DFT results

r²SCAN+U predicts that PtNiCl6 (No. 148) has a V/N of 20.8 Å³/atom. r²SCAN+U predicts that CrTmO4 (No. 141) has a V/N of 12.6 Å³/atom. In experiments on it, the volume is 12.74 Å³/atom (diffraction). DFT-PBE predicts that Al2TaB6 (No. 191) (spin-restricted) has a V/N of 8.8 Å³/atom. DFT-r2SCAN gives Tb4N2Se3 (No. 12) a V/N of 23.2 Å³/atom. Experimentally, it has a volume of 23.02 Å³/atom (diffraction). DFT-r2SCAN predicts that TlGaSnSe4 (P2) has a V/N of 30.9 Å³/atom. DFT-PBE gives BaZn2P2 (Pnma) a V/N of 21.5 Å³/atom. As measured, BaZn2P2 (I4/mmm) has a volume of 21.37 Å³/atom (diffraction). DFT-r2SCAN gives SnAuDy (No. 216) a V/N of 24.8 Å³/atom. DFT-r2SCAN predicts that MgAl2S4 (Imma) has a V/N of 18.6 Å³/atom. Measurements on MgAl2S4 (Pnma) find a volume of 19.10 Å³/atom (diffraction). DFT-PBE predicts that ordered Ti2Ta0.5Nb2.5 (No. 123) has a V/N of 17.8 Å³/atom. r²SCAN+rVV10 predicts that Sr(OH)F·H2O (No. 26) has a V/N of 9.8 Å³/atom. DFT-r2SCAN predicts that InCl (No. 225) has a V/N of 32.6 Å³/atom. When InCl (P213) is measured, the volume is 29.56 Å³/atom (diffraction). optB86b-vdW gives ThSiI (P-3m1) a V/N of 29.3 Å³/atom. r²SCAN+rVV10 gives CsNb2Cl5 (I4mm) a V/N of 30.2 Å³/atom. DFT-r2SCAN predicts that Heusler ScNi2Sn (Fm-3m) has a V/N of 15.0 Å³/atom. Experimentally, ScNi2Sn (Fm-3m) has a volume of 15.10 Å³/atom (diffraction). r²SCAN+rVV10 predicts that RbTlSe2 (I4/mcm) has a V/N of 30.5 Å³/atom. r²SCAN+rVV10 predicts that HfLi2I6 (No. 148) has a V/N of 33.9 Å³/atom. DFT-r2SCAN gives NiCeAs2 (No. 129) a V/N of 19.3 Å³/atom. r²SCAN+rVV10 predicts that SiTe2 (No. 21) has a V/N of 34.4 Å³/atom. DFT-r2SCAN gives AuLaGe (No. 186) a V/N of 23.9 Å³/atom. Experiment gives it a volume of 23.45 Å³/atom (diffraction). r²SCAN+U gives CoK3O4 (No. 121) a V/N of 18.0 Å³/atom. DFT-PBE predicts that MgMoTeO6 (P21212) has a V/N of 14.3 Å³/atom. In experiments on MgMoTeO6 (P21212), the volume is 13.12 Å³/atom (296 K, diffraction). DFT-r2SCAN predicts that Pb3Sb4O13 (R3m) has a V/N of 14.4 Å³/atom. DFT-r2SCAN predicts that AlTiFe2 (No. 123) has a V/N of 12.8 Å³/atom. r²SCAN+rVV10 predicts that Ba2InO2N (Cmc21) has a V/N of 18.4 Å³/atom.